Computed values

compound & space group & case & method & volume [Å³/atom] & experiment \\
\hline
TiO2-II & Pbcn & +0.8% uniaxial strain along [001] & MACE-MPA-0 (machine-learned potential) & 11 & unstrained TiO2 (P42/mnm): volume 10.39 Å³/atom (300 K, diffraction) \\
Hf3Mo3C2N4 & P3m1 & - & PBE & 11 & - \\